DFT-PBEsol gives Ta3W2 (#166) a density of states within about 0.2 eV of the Fermi level of 0.834 states/eV per atom.
HSE06+D3 gives O4Os (#121) (pressure: 2 GPa) a lowest optical phonon at the zone centre (negative if imaginary) of 111.3 cm⁻¹.
LDA+U predicts that BaMoO6SrZn (#216) has a bulk modulus of 161 GPa.
DFT-r2SCAN gives CdHgSe2 (Cm) (-0.75% biaxial strain in the (001) plane) a longest distance from Cd to its first shell of neighbours of 2.657 Å and a strain normal to the (001) plane of 0.930 %.
DFT-PBEsol gives GeHfS4 (#88) a lowest optical phonon at the zone centre (negative if imaginary) of 82.75 cm⁻¹.
HSEsol gives Ge2Ti2VZr (#115) ((001) in-plane biaxial strain of -1.5%) a density of states within about 0.2 eV of the Fermi level of 0.652 states/eV per atom.
SevenNet-0 (machine-learned potential) gives BaGeHIn (#156) (remark: without LO-TO splitting) a highest zone-center phonon frequency of 836 cm-1.
DFT-r2SCAN gives InGaNSb (Pmn21) a density of 6.802 g/cm³, a mean distance to the nearest neighbour of 2.249 Å, a lattice constant a of 3.218 Å, a lattice constant b of 9.119 Å, a lattice constant c of 5.329 Å and a mean distance from the N site to its 4 nearest neighbours of 2.048 Å.
WC predicts that AgGaI4 (#82) has a volume of 38 Å³/atom.
DFT-r2SCAN gives Ag2CuPS4 (#82) a lowest optical phonon at the zone centre (negative if imaginary) of 17.13 cm⁻¹, a mean electronic relative permittivity of 7.351 and a long-wavelength refractive index (mean over directions) of 2.711.
HSE06+D3 gives LaBrI2 (Cmcm) (+3% biaxial strain in the (010) plane) a lowest optical phonon at the zone centre (negative if imaginary) of 42.59 cm⁻¹.
DFT-HSE06 gives Br2CaCl2InTl (#8) a calculated band gap of 3.7 eV.
DFT-r2SCAN gives alpha-NaFeO2-type HfN2Sr a calculated smallest direct gap of 1.228 eV.
DFT-HSE06 gives SrNbNO2 (I4cm) (+0.5% uniaxial strain along [110]) a calculated smallest direct gap of 2.897 eV, an energy relative to the unstrained cell of 0.260 meV/atom and a uniaxial stress, positive in tension of 1.238 GPa. Experimentally, unstrained SrNbNO2 (perovskite, I4/mcm) has a band gap of 1.8 eV (powder, UV-vis diffuse reflectance spectroscopy).
PET-OMat-S (machine-learned potential) gives C2GaSiTi4 (#187) a bulk modulus of 144 GPa.
mBEEF gives As2In3N (#156) a volume of 24 Å³/atom.
DFT-PBEsol gives C4SiTiV2 (#156) a density of states within about 0.2 eV of the Fermi level of 0.519 states/eV per atom, a shear modulus (Hill average) of 68.46 GPa, a Young's modulus (Hill average) of 184.6 GPa, an elastic constant C11 of 321.1 GPa, an elastic constant C12 of 141.0 GPa and an elastic constant C13 of 146.8 GPa.
DFT (LDA) gives CoNZn3 (#123) (-2% strain applied along the [001] axis) a net magnetic moment of 0.0 μB/atom.
DFT-PBEsol predicts that GeMo6Si2 (#189) has a resistivity from phonons at 300 K (in the basal plane) of 151.1 μΩ cm, a resistivity from phonons at 300 K (along c) of 54.17 μΩ cm, an electron-phonon coupling constant λ of 0.847 and an electrons' mean free path at 300 K of 2.301 nm.
evGW0@r2SCAN predicts that MoO8V2 (#35) (-0.75% strain applied along the [010] axis) has a calculated band gap of 2.6 eV.
WC predicts that BaKSb (#216) has a volume of 45 Å³/atom.
DFT-r2SCAN predicts that LiNi3 (#221) has a volume of 11 Å³/atom.
DFT-HSE06 predicts that SeSr6Te5 (#12) has a volume of 36 Å³/atom.
DFT-HSE06 predicts that CaGa2O7P2 (#155) (in the unit cell of CaGa2As2O7) has a calculated smallest direct gap of 4.500 eV.
optB88-vdW predicts that Ir2SnY (#139) has a formation energy of -0.4 eV/atom.
PBEsol+DMFT gives ordered LaCo2Sb1.5As0.5 (#38) a largest lasting moment of a d shell in the paramagnet of 0.508 μB, a largest instantaneous moment of a d shell of 1.422 μB and a mass enhancement of the quasiparticles of 1.862.
DFT-r2SCAN gives CuO6Sc3 (#2) an elastic Debye temperature of 653.5 K.
DSH gives Bi2Cl2STe (#156) (-1% strain applied along the [0001] axis) a calculated smallest direct gap of 1.921 eV.
DFT-HSE06 gives inverse Heusler Fe2CoSi (F-43m) (remark: doubtful: the run may have ended in a false, metastable or unconverged electronic or spin state) a net magnetic moment of 1.6 μB/atom. When it is measured, the saturation moment per atom is 1.3 μB (polycrystal, 1.8 K, SQUID magnetometry).
DFT-PBEsol predicts that AgAlO4Si (#82) has a lowest optical phonon at the zone centre (negative if imaginary) of 68.36 cm⁻¹, a mean electronic relative permittivity of 3.161, a mean lattice thermal conductivity at 300 K of 3.182 W/(m K), a lattice thermal conductivity across the c axis at 300 K of 3.279 W/(m K), a lattice thermal conductivity along the c axis at 300 K of 2.987 W/(m K) and a mean lattice thermal conductivity at 300 K with a single isotope of each element of 3.187 W/(m K).
DFT (LDA) gives Cd2Hg2PbSe5 (#119) (remark: without LO-TO splitting) a highest zone-center phonon frequency of 189 cm-1.
DFT-r2SCAN gives OsTi3 (#71) a volume of 16 Å³/atom.